{"compound": "trigonal Eu3Cu2Zn2P4", "space_group": "P-3m1, No. 164", "method": "DFT-PBEsol", "lattice parameter a [Å]": 4.000, "cell parameter along the c axis [Å]": 14.75, "observed": "a = 4.15, c = 15.21 Å (diffraction)"}